PtGeTe [Pca2_1] by r2SCAN → average volume per atom 20.9 Å^3/atom
AgCd2AlSe4 [I-42m] by r2SCAN+rVV10 → average volume per atom 26.3 Å^3/atom
CoO2H [Pnnm], no spin by r2SCAN+U → average volume per atom 6.8 Å^3/atom [measured: CoO2H (P63/mmc): volume = 7.77 Å³/atom (diffraction)]
Bi4Ti3O12 [Aea2] by r2SCAN → average volume per atom 12.9 Å^3/atom [measured: Bi4Ti3O12 (Fmmm): volume = 12.97 Å³/atom (diffraction)]
KCN [Imm2] by r2SCAN → average volume per atom 22.6 Å^3/atom
BaNbO2N [Pmma] by HSE06 → average volume per atom 13.8 Å^3/atom
KBaNbO4 [Pna2_1] by r2SCAN → average volume per atom 18.8 Å^3/atom
SrCa3N2Br2 [Pm] by r2SCAN → average volume per atom 21.4 Å^3/atom
Tl2InI3 [Cmmm] by r2SCAN+rVV10 → average volume per atom 39.4 Å^3/atom
MgPdAl [Pnma] by PBE → average volume per atom 17.1 Å^3/atom
CaCuSi [P-6m2] by r2SCAN+rVV10 → average volume per atom 19.8 Å^3/atom
BaLaAgCl6 [P3] by r2SCAN+rVV10 → average volume per atom 25.4 Å^3/atom
Zn4Ti3Mo3O16 [Pmc21] by r2SCANh → average volume per atom 10.9 Å^3/atom
Pd8Pt11Zn5 [P4/mmm] by PBEsol → average volume per atom 14.5 Å^3/atom
Os2B3 [Cmcm] by r2SCAN → average volume per atom 9.4 Å^3/atom
CsAuF6 [R-3] by r2SCAN+rVV10 → average volume per atom 16.8 Å^3/atom
Pb3Ti2O7 [Pmmn] by r2SCAN+rVV10 → average volume per atom 14.3 Å^3/atom
Ca4Pd7Ge6 [Im-3m] by r2SCAN → average volume per atom 18.4 Å^3/atom
LiCaSn4 [P4/mmm] by r2SCAN → average volume per atom 24.8 Å^3/atom
Cs2MoO2S2 [C2/c] by r2SCAN+rVV10 → average volume per atom 27.5 Å^3/atom
AuCrS2 [R-3m] by r2SCAN+rVV10 → average volume per atom 18.9 Å^3/atom [measured: AuCrS2 (R3m): volume = 18.78 Å³/atom (diffraction)]
PbZrTe [P4/nmm] by r2SCAN → average volume per atom 25.9 Å^3/atom
TlSbSe2 [R3m] by r2SCAN → average volume per atom 29.2 Å^3/atom [measured: TlSbSe2 (Cmmm): volume = 28.21 Å³/atom (diffraction)]
CsI2F [P4/mmm] by r2SCAN+rVV10 → average volume per atom 37.1 Å^3/atom